DFT results

tetragonal In₄GaAl₃Sb₈ (P4̄m2, tetragonal)
functional: GGA-PBEsol
atomic volume: 31.7 A^3/atom

K6O2S (P-31m), at 1.5 GPa
functional: SG4
remark: without LO-TO splitting
maximum zone-center phonon frequency (no LO-TO splitting): 312 cm^-1

rhombohedral YAlCO (R3̄m, rhombohedral)
functional: MACE-MPA-0 (machine-learned potential)
remark: without LO-TO splitting
maximum zone-center phonon frequency (no LO-TO splitting): 653 cm^-1

monoclinic Sr₂YAgSe₄ (P2/m, monoclinic), at 8 GPa
functional: r²SCAN
longest Y–neighbour distance in the first coordination sphere: 2.819 Å
change in cell volume: -10.92 %

tetragonal Hf₃Ru₂Ni (P4/mmm, tetragonal)
functional: WC
N(E) within ~0.2 eV of E_F: 0.692 states/eV per atom

Cd4HgSSe4 (R3m), +1.6% biaxial strain in the (0001) plane, other dimensions held
functional: PET-MAD-S 1.6 (machine-learned potential)
strain-induced change in total energy: 4.961 meV atom⁻¹
average in-plane stress (tensile positive): 1.706 GPa

trigonal ZrGe₂O₆ (P3̄1m, trigonal), +2.25% shear strain between [11-20] and [0001]
functional: r²SCAN
static dielectric constant ε_0: 20.9

triclinic Zn₂Ge₂P₂SbAs (P1, triclinic), +2.4% biaxial strain in the (001) plane
functional: HSE
computed min. direct gap: 0.970 eV
strain-induced change in total energy: 8.682 meV atom⁻¹
average in-plane stress (tensile positive): 2.469 GPa

tetragonal NaCu₂VSe₄ (P4̄2m, tetragonal)
functional: r²SCAN
remark: doubtful
electron effective mass m*: 2.70 m_e

tetragonal ScPtC₂ (P4/nmm, tetragonal), on the lattice of ScCoC2
functional: r²SCAN
N(E) within ~0.2 eV of E_F: 0.201 states/eV per atom

MgAg2Sn (P4/mmm)
functional: DFT-LDA
N(E) within ~0.2 eV of E_F: 0.292 states/eV per atom

pyrochlore Lu₂V₂O₇, -1.2% uniaxial strain along [110]
functional: GGA-PBEsol
N(E) within ~0.4 eV of E_F: 0.477 states/eV per atom
spin polarization around the Fermi energy: 97.70 %
largest atomic spin magnetic moment: 0.882 Bohr magnetons
strain-induced change in total energy: 1.133 meV atom⁻¹
σ_uniaxial (tensile > 0): -2.863 GPa
experiment: unstrained Lu2V2O7 (Fd-3m): ordered moment = 0.97 μB (powder, for V, 5 K, SQUID saturation moment per V)